tetragonal TaPt2Ag in P4/mmm by mBEEF → calculated band gap Eg 0.00 eV
cubic Rb2KRhF6 in Fm-3m by HSE06 → calculated band gap Eg 4.73 eV
monoclinic GaAl3As3Sb in Cm, (100) biaxial strain, ε = -1% by DD-RSH-CAM → calculated band gap Eg 1.54 eV
tetragonal Pd2Ni in I4/mmm by r2SCAN → calculated band gap Eg 0.00 eV
orthorhombic Zr3TaN4 in Pmm2 by PBEsol → calculated band gap Eg 0.00 eV
orthorhombic BaMgAu2Sn in F222 by HSE12s → calculated band gap Eg 0.00 eV
rhombohedral Ca2BiBr in R-3m by HSE06 → calculated band gap Eg 1.15 eV
tetragonal MnAuNi in I4mm by HSE06 (remark: not the ground state) → calculated band gap Eg 0.00 eV
hexagonal NaCdP in P-6m2 by HSE06 → calculated band gap Eg 0.60 eV
cubic NiAs2 by HSE03 → calculated band gap Eg 0.00 eV; vs experimental value: NiAs2 (β, rammelsbergite, marcasite type, Pnnm): band gap = 0.05 eV (ceramic, thermal gap, approximate, from data at 400-500 K, resistivity vs temperature)
orthorhombic CrSi2 in Fddd, (001) biaxial strain, ε = +3% by HSE06 → calculated band gap Eg 0.83 eV; vs experimental value: unstrained CrSi2 (P6222): band gap = 0.36 eV (single crystal, indirect, optical)
InS in R-3m, +4.5% shear strain between [11-20] and [0001] by r2SCAN+D3(BJ)-ATM → calculated band gap Eg 1.17 eV; vs experimental value: unstrained InS (Pnnm): band gap = 1.9 eV (single crystal, 300 K, optical measurements)
tetragonal YIrRh2C in P4/mmm by MS1 → calculated band gap Eg 0.00 eV
cubic LiNbF6 in Fm-3m by r2SCAN → calculated band gap Eg 5.88 eV
trigonal V6N in P-31m by HSE12s → calculated band gap Eg 0.00 eV
monoclinic Ir4In4AlB in C2/m by BEEF-vdW → calculated band gap Eg 0.00 eV